First-principles data

Ru3NiAl4 (Cmmm), uniaxially strained by +1.6% along [001]
functional: HSE06
calculated band gap: 0.0 eV

B2 RuGa (Pm-3m), +1.5% biaxial strain in the (001) plane, other dimensions held
functional: HSEsol
DOS within ~0.2 eV of EF: 0.548 states/eV per atom
average vF: 8.197 10⁵ m/s

FeNi2Ga (P4/mmm), under 7.5 GPa
functional: PBEsol
orbital contribution to the magnetic moment of the most magnetic element: 0.082 Bohr magnetons

molybdenum mononitride (Pnma), uniaxially strained by -1.6% along [001]
functional: r²SCAN
DOS within ~0.2 eV of EF: 0.371 states/eV per atom
energy relative to the unstrained structure: 3.556 meV/atom
uniaxial stress σ (positive in tension): -7.038 GPa

Au2CuSbS4 (I-42m)
functional: HSE06
remark: doubtful: it includes the strain energy of another functional's geometry
formation energy per atom: 0.0 eV per atom

CaPdGa (P21/c), +1% biaxial strain in the (100) plane
functional: r²SCAN
average volume per atom: 21 Å³ per atom

Fe2CoNi (P4/mmm), biaxially strained by -4.5% in the (110) plane
functional: r²SCAN
DOS within ~0.2 eV of EF: 0.810 states/eV per atom
average vF: 3.153 10⁵ m/s
spin polarisation near the Fermi level: -68.63 %
maximum site-projected spin moment: 2.857 Bohr magnetons

BaMoS4 (I4_1/a), biaxially strained by +1.6% in the (001) plane
functional: r²SCAN
average volume per atom: 29 Å³ per atom

Cd3Zn2Se2Te3 (R3m)
functional: Stillinger-Weber (force field)
bulk modulus B: 51 GPa

CoIrSb2O8 (P-1)
functional: PBEsol
average volume per atom: 11 Å³ per atom

BiSbSe3 (P21/m)
functional: AM05
average volume per atom: 30 Å³ per atom

MnWCr10 (P-1)
functional: PET-OMat-S (machine-learned potential)
average volume per atom: 12 Å³ per atom

Ir5InAl4 (P4/mmm)
functional: PET-OMAD-S (machine-learned potential)
lowest ω_opt(Γ) (< 0 if imaginary): 47.25 cm⁻¹

AgBi3S5 (C2/m), -1.5% biaxial strain in the (100) plane
functional: r²SCAN
average volume per atom: 25 Å³ per atom
observed: unstrained AgBi3S5 (C2/m): volume = 24.46 Å³/atom (diffraction)

HfPdAu (I4mm)
functional: PBEsol
formation energy per atom: -0.8 eV per atom

fergusonite lutetium niobate
functional: PBEsol
optical transition energy (median): 8.116 eV

IrCo3Al4 (P4/mmm)
functional: vdW-DF3-opt1
DOS within ~0.2 eV of EF: 0.470 states/eV per atom

Co2B (I4/mcm), +1% uniaxial strain along [110]
functional: r²SCAN
magnetic moment: 0.9 μ_B/atom
observed: Co2B (I4/mcm): net moment = 0.54 μB/atom (at a low temperature, by magnetometry, on a single crystal)

HgCd2SSe2 (Imm2)
functional: r²SCAN
average volume per atom: 28 Å³ per atom

CsNa2TaSe3O (Cm)
functional: HLE17
mh* (harmonic average over directions): 1.532 m0

Ge2Ga2S5 (P-3m1), -1.2% biaxial strain in the (0001) plane
functional: LDA
DOS within ~0.2 eV of EF: 0.149 states/eV per atom
energy relative to the unstrained structure: 2.758 meV/atom
mean in-plane normal stress in the tension-positive convention: -1.857 GPa

PdS2Br6 (P-1), at the lattice parameters of PdSe2Br6
functional: rVV10
bulk modulus B: 11 GPa

Sr5LaN4 (C2/m), biaxially strained by +1% in the (100) plane
functional: vdW-DF-cx
remark: doubtful: the average over energy may be far from the value at the Fermi level itself, and can even change the other way
DOS within ~0.2 eV of EF: 0.288 states/eV per atom

Cd3SbCl3 (Pm-3m), on the lattice of Cd3SbBr3
functional: SCAN
DOS within ~0.2 eV of EF: 0.086 states/eV per atom